Simulation summary

* CsB$_{9}$H$_{14}$ (space group P-1), (010) facet, terminated by H over BH$_{2}$, from the bulk band edges: DFT-HSE06 valence band maximum below the vacuum level 6.25 eV
* Zr$_{3}$O$_{3}$N$_{2}$ (space group Cm), (010) facet, terminated by Zr$_{3}$O$_{3}$N$_{2}$ over Zr$_{3}$O$_{3}$N$_{2}$, from the bulk band edges: DFT-r2SCAN valence band maximum below the vacuum level 5.34 eV
* yttrium aluminium monoclinic (Y$_{4}$Al$_{2}$O$_{9}$), (011) facet, terminated by a half layer of O over a half layer of O and Al, from the bulk band edges: DFT-HSE06 valence band maximum below the vacuum level 7.27 eV
* ordered Ba$_{0.5}$Ca$_{0.5}$O (space group Pnma), (001) facet, terminated by O over Ca, from the bulk band edges: DFT-HSE06 valence band maximum below the vacuum level 5.85 eV
* ErZnAsO (space group P4/nmm), (101) facet, terminated by As over ZnO, from the bulk band edges: DFT-HSE06 (remark: 4f levels left out) valence band maximum below the vacuum level 5.11 eV
* BaZn$_{3}$(BO$_{3}$)$_{2}$F$_{2}$ (space group P-3), (10-10) facet, terminated by a half layer of BaZn over O, from the bulk band edges: DFT-HSE06 valence band maximum below the vacuum level 7.34 eV
* Sr$_{6}$Co(CN$_{2}$)$_{2}$N$_{3}$ (space group P2$_{1}$2$_{1}$2), (010) facet, terminated by a half layer of N over C, from the bulk band edges: DFT-r2SCAN valence band maximum below the vacuum level 2.81 eV
* LaF$_{3}$ (space group P6$_{3}$/mmc), (10-11) facet, terminated by F over 2 F, from the bulk band edges: DFT-r2SCAN valence band maximum below the vacuum level 8.65 eV [expt.: LaF3 (P-3c1): ionisation energy = 11.7 eV (film, ultraviolet photoemission threshold)]
* CuMg$_{2}$GaS$_{4}$ (space group I-42m), (101) facet, terminated by a half layer of Cu over S, from the bulk band edges: DFT-HSE06 valence band maximum below the vacuum level 6.17 eV
* α-Ba$_{2}$ZrF$_{8}$, (001) facet, terminated by 2 F over F, from the bulk band edges: DFT-r2SCAN valence band maximum below the vacuum level 9.01 eV
* Ba$_{2}$In$_{5}$P$_{5}$ (space group Pnma), (001) facet, terminated by Ba$_{2}$InP over InP, In and P, from the bulk band edges: DFT-HSE06 valence band maximum below the vacuum level 3.11 eV
* beta-CrAsO$_{4}$, (010) facet, terminated by a half layer of Cr over O, from the bulk band edges: DFT-HSE06 valence band maximum below the vacuum level 6.85 eV